DFT results

* hcp Ho: BEEF-vdW isotropic shear modulus 28.4 GPa, isotropic Young's modulus 70.2 GPa, isotropic Poisson's ratio 0.238, elastic constant C11 81.1 GPa, elastic constant C12 25.3 GPa, elastic constant C13 25.0 GPa; vs measured: shear modulus = 26.4 GPa (hcp), Young's modulus = 66.9 GPa (polycrystal, 298 K), Poisson's ratio = 0.231 (hcp), C11 = 76.2 GPa (hcp, single crystal, 300 K), C12 = 25.6 GPa (295 K, measured values compiled by Hearmon), C13 = 21 GPa (295 K, measured values compiled by Hearmon)
* TaNi3 [P21/m]: HSE06+D3 net magnetic moment 0.00 μB/atom